Simulation summary

With LDA, we obtain for Ge3Sb4 [#176] a volume of 32.1 Å³/atom.

With rVV10, we obtain for Fe2PdMn [P3m1] (-1% biaxial strain in the (0001) plane) (remark: not the ground state; doubtful) a volume of 12.1 Å³/atom.

With PBEsol, we obtain for baddeleyite O2Ti a volume of 9.6 Å³/atom. Experimentally, it has a volume of 8.68 Å³/atom (diffraction).

Calculations on CdMnO2 [#12] (+0.8% uniaxial strain along [100]) with PBE yield a volume of 12.4 Å³/atom.

Calculations on Co4Ni3Si4Ta [#6] with PBE yield a volume of 11.7 Å³/atom.

Calculations on ordered Sc0.25In0.25Al0.5N [#82] (-3% biaxial strain in the (001) plane) with optB88-vdW yield a volume of 12.4 Å³/atom.

Calculations on cubic TiS2 [Fd-3m] with PBE+D3(BJ) yield a volume of 18.5 Å³/atom. Experimentally, TiS2 (C2/m) has a volume of 39.12 Å³/atom (diffraction).

Calculations on Ni7Si4 [#187] (+1% biaxial strain in the (0001) plane) with MACE-MPA-0 (machine-learned potential) yield a volume of 11.8 Å³/atom.

With GFN1-xTB (tight binding), we obtain for Ga6N8SiZn [#6] (at 9 GPa) a volume of 11.8 Å³/atom.

With PBEsol, we obtain for PbSe2Zn [#166] (-2.4% biaxial strain in the (0001) plane) a volume of 22.4 Å³/atom.

With MACE-MPA-0 (machine-learned potential), we obtain for Cu2MgO4Si [#164] (at 6 GPa) a volume of 10.4 Å³/atom.

Calculations on NVZr2 [#194] with MACE-MPA-0 (machine-learned potential) yield a volume of 15.8 Å³/atom.

Calculations on HPd [#225] (-0.8% biaxial strain in the (001) plane) with MACE-MPA-0 (machine-learned potential) yield a volume of 9.0 Å³/atom. In the lab, unstrained HPd (Fm-3m) shows a volume of 8.12 Å³/atom (diffraction).

With rigid-ion Morse (force field), we obtain for Ba2SrSn3O9 [P-3m1] a volume of 13.9 Å³/atom.

With GFN1-xTB (tight binding), we obtain for InGaAlP3 [P3m1] (-0.75% uniaxial strain along [1-100]) a volume of 23.0 Å³/atom.

Calculations on Al6N5P [#156] with SevenNet-0 (machine-learned potential) yield a volume of 11.8 Å³/atom.